orthorhombic ScAl3N4 (Amm2, orthorhombic) by r2SCAN meta-GGA => theoretical density 3.31 g/cm^3, energy above the convex hull of competing phases 201 meV/atom, atomization energy per atom 5.81 eV per atom
tetragonal NaBa8Zn7As8F8 (I-4m2, tetragonal) by r²SCANh => ΔHf -2.13 eV per atom
tetragonal Th4Pd15Tl (P4/m, tetragonal) by r2SCAN meta-GGA => bulk modulus 146 GPa
cubic ScNi3 (Pm-3m, cubic) by r2SCAN meta-GGA => rms group velocity of electrons at the Fermi energy 3.23 10⁵ m/s, plasma frequency ωp along a 4.06 eV, intraband plasma frequency for b-axis polarisation 4.06 eV, plasma frequency ωp along c 4.06 eV
Ba4HfO6 (R-3c) by PBEsol ΔSCF, scaled to measurement => predicted lowest Ce³⁺ 4f → 5d excitation energy 2.24 eV
orthorhombic calcium gallate (Pna21, orthorhombic), (110)-oriented surface by r2SCAN meta-GGA => ionization energy 6.09 eV
cubic YbPdH3 (Pm-3m, cubic) by r2SCAN meta-GGA => theoretical density 9.35 g/cm^3, energy above the convex hull of competing phases 13 meV/atom, atomization energy per atom 3.20 eV per atom, density of states at the Fermi energy 0.30 per eV per atom
orthorhombic La3HgO2 (Immm, orthorhombic) by r2SCAN meta-GGA => shear modulus G 32 GPa, elastic modulus 84 GPa
monoclinic Nb2Te (P21/m, monoclinic), (001)-oriented surface by r²SCAN+D4 => specific surface energy 0.38 J/m^2
trigonal manganese hexacyanoosmate(II) (P-31m, trigonal), H at an interstitial site by r2SCAN meta-GGA => binding energy of a single interstitial H atom -1.80 eV, lattice volume expansion due to a single hydrogen interstitial -0.9 Å³, change in total magnetization of the cell upon insertion of one H atom 1 μ_B
tetragonal Na4UMo4O16 (I41/a, tetragonal) by HSE06 hybrid DFT => theoretical band gap 2.97 eV
Ag2CdSiTeSe3 (Cm) by r2SCAN meta-GGA => ion-clamped dielectric constant (r²SCAN) 7.74